DFT-LDA predicts that a two-dimensional structure of GaIn3SSe3 (strained -0.75% along both in-plane axes) has an electron affinity of 4.36 eV.
GGA-PBE gives Ba2HfZrO6 [Fm-3m] a volume of 15.0 Å³/atom.
GGA-PBE predicts that ordered AlP0.5Sb0.5 [No. 160] (-0.8% equibiaxial strain in (0001)) has a calculated smallest direct gap of 0.453 eV.
GGA-PBE gives CuAu-ordered GaP0.5As0.5 (-2% equibiaxial strain in (001)) an energy relative to the unstrained cell of 7.014 meV/atom and a mean in-plane stress, positive in tension of -2.543 GPa.
GGA-PBE gives Mg4Ni5Ga6 [R3m] a largest spin moment on one atom of 0.000 μB.
r²SCAN predicts that NbO10Ta2V [No. 6] (remark: doubtful) has a mean electron effective mass of 1.97 m_e.
PET-OMAD-S+D3(BJ) (machine-learned potential) gives AsGa3P2 [No. 44] (ε_[001] = -1.2%, uniaxial) a volume of 20.2 Å³/atom.
GGA-PBE predicts that ordered SnS0.2Te0.8 [No. 139] has a formation energy of -0.28 eV/atom.
DFT-LDA gives Al2TeSe [R3m] a volume of 27.0 Å³/atom.
GGA-PBEsol gives O7ScSi2Y [No. 5] (uniaxial ε_[100] = +2%, ε⊥ = 0) (remark: without LO-TO splitting) a highest zone-center phonon frequency of 1017 cm-1.
GGA-PBEsol predicts that Hf2NbSi4Ta [No. 47] has a volume of 16.2 Å³/atom.
PBE+D3(BJ) gives SnZrGe2Se8 [Pmm2] (at 8 GPa) a longest distance from Se to its first shell of neighbours of 2.751 Å and a change in volume of -13.13 %.
PET-OMat-S (machine-learned potential) gives BiPRu4 [No. 99] a volume of 16.3 Å³/atom.
GGA-PBEsol gives Ge9Si5 [No. 160] (+1.6% (0001) biaxial strain, out-of-plane dimension fixed) a mean distance to the nearest neighbour of 2.420 Å, a shortest distance from Si to its first shell of neighbours of 2.352 Å and a longest distance from Si to its first shell of neighbours of 2.440 Å.
PBE+D3 predicts that CuI [P3m1] (+2% biaxial strain in the (0001) plane) has a hole mass (harmonic mean over directions) of 0.715 m_e. In experiments on unstrained CuI (γ, F-43m), the hole mass is 1.4 m_e.
SevenNet-0 (machine-learned potential) gives tetragonal C2La [No. 139] a volume of 17.1 Å³/atom. Experimentally, it has a volume of 16.95 Å³/atom (diffraction).
GGA-PBE predicts that Ta7W [No. 229] (+4.5% equibiaxial strain in (001)) has a density of 16.28 g/cm³, a mean distance to the nearest neighbour of 2.892 Å, a shortest distance from Ta to its first shell of neighbours of 2.892 Å, a longest distance from Ta to its first shell of neighbours of 2.892 Å and a strain normal to the (001) plane of -5.387 %.
TPSS gives Sn [No. 221] a calculated band gap of 0.00 eV. Measurements on Sn (α (gray tin), Fd-3m) find a band gap of 0.0 eV (zero-gap).
GGA-PBE gives ordered Ge0.75Sn0.25 [No. 115] (+1% equibiaxial strain in (100)) a density of states within about 0.2 eV of the Fermi level of 0.072 states/eV per atom, an energy relative to the unstrained cell of 1.621 meV/atom and a mean in-plane stress, positive in tension of 1.067 GPa.
GGA-PBE predicts that ordered Ge0.875Sn0.125 [No. 156] (+3% equibiaxial strain in (0001)) has a mean in-plane stress, positive in tension of 3.527 GPa.
GGA-PBEsol gives a sheet of Sn2Ge2Se5S3 (-1.2% biaxial strain in its plane) an energy relative to the unstrained cell of 3.542 meV/atom and a mean in-plane stress, positive in tension of -1.217 N/m.
vdW-DF-cx gives HfO6SnSr2 [No. 12] a volume of 13.6 Å³/atom.
LAK gives In2ScAlN4 [Cm] (on the lattice of In2GaAlN4) a mean electron effective mass of 0.24 m_e.
GGA-PBE predicts that ordered W0.5Mo0.5O3 [No. 123] has a lattice constant a of 5.412 Å, a lattice constant c of 3.827 Å, a density of 5.568 g/cm³, a mean distance to the nearest neighbour of 1.910 Å, a shortest distance from W to its first shell of neighbours of 1.913 Å and a longest distance from W to its first shell of neighbours of 1.918 Å.